DFT results

At the HSE06 level, Ba2Al2O5 (barium aluminum oxide) (space group No. 123) (at 20 gigapascals) shows an elastic constant C33 of 361.3 GPa, an elastic constant C44 of 117.5 GPa, a Poisson's ratio (Hill average) of 0.290, a longitudinal speed of sound in a polycrystal of 7.576 km/s, a transverse speed of sound in a polycrystal of 4.117 km/s and an elastic Debye temperature of 600.1 K.

According to PET-OMat-S (machine-learned potential), Hf4MnFe3 (space group P4/mmm) has a shear modulus (Hill average) of 78.36 GPa, a Young's modulus (Hill average) of 203.2 GPa, an elastic constant C11 of 323.1 GPa, an elastic constant C12 of 91.15 GPa, an elastic constant C13 of 87.12 GPa and an elastic constant C33 of 320.0 GPa.

According to HSE12s+SOC, the Lu-Ir-Al compound LuIrAl (space group No. 189) (ε_biax = -3.6% in the (0001) plane) has a calculated band gap of 0.00 eV.

According to PBEsol, Mg6MnO8 (space group Fm-3m) (-0.5% uniaxial strain along [001]) has a density of 3.740 g/cm³, a mean distance to the nearest neighbour of 2.003 Å, a shortest distance from O to its first shell of neighbours of 1.909 Å, a longest distance from O to its first shell of neighbours of 2.102 Å and a mean transverse strain of 0.119 %.

According to r2SCAN+rVV10, AlGaPbBr6 (aluminum gallium lead bromide) (space group No. 146) (+1% [11-20] uniaxial strain) has a calculated band gap of 3.07 eV.

According to PET-OMat-S (machine-learned potential), CoNi4Ru2Si4 (cobalt nickel ruthenium silicide) (space group No. 156) has a lowest optical phonon at the zone centre (negative if imaginary) of 53.57 cm⁻¹.

According to rev-vdW-DF2, Ti4SeTe7 (space group Pm) (on the lattice of Mo4SeTe7) has a density of states within about 0.4 eV of the Fermi level of 0.818 states/eV per atom.

At the SevenNet-0 (machine-learned potential) level, BaZrNi2Sb2 (barium zirconium nickel antimonide) (space group No. 160) (remark: without LO-TO splitting) shows a highest zone-center phonon of 236 cm-1.

According to EAM (force field), the Fe-Co-Pd compound Fe2Co3Pd4 (space group No. 12) has a volume of 13.0 Å³/atom.

According to r2SCAN, GaIn5P4Sb2 (space group No. 8) (ε_biax = +0.8% in the (001) plane) has a lattice constant a of 16.03 Å, a lattice constant b of 4.289 Å, a lattice constant c of 10.12 Å, a density of 5.022 g/cm³, a mean distance to the nearest neighbour of 2.552 Å and a shortest distance from Ga to its first shell of neighbours of 2.367 Å.

According to SCAN+rVV10, ordered In0.6Al0.2Ga0.2P0.4As0.6 (space group No. 6) has a calculated smallest direct gap of 0.530 eV.

At the SCAN+rVV10 level, ordered Hf0.5Zr0.5S0.5Te0.5Se (space group No. 6) shows a calculated smallest direct gap of 0.341 eV.

According to rSCAN, Cs2SeS2 (space group No. 36) (remark: doubtful: it includes the strain energy of another functional's geometry) has a formation energy of -0.97 eV/atom.

Experimentally, InSe (P63/mmc) has a band gap of 1.34 eV (as the energy of the lowest free exciton, at 17 K, by optical absorption, on a single crystal). According to evGW0@PBEsol, beta-InSe (space group P63/mmc) (at 0.5 GPa) has a calculated band gap of 1.22 eV.

According to r2SCAN, the Zr-Ta-Ti compound ZrTaTi6 (space group No. 38) has an elastic Debye temperature of 301.8 K.

According to SCAN+rVV10, Au2PBi (space group No. 122) has a calculated band gap of 0.00 eV.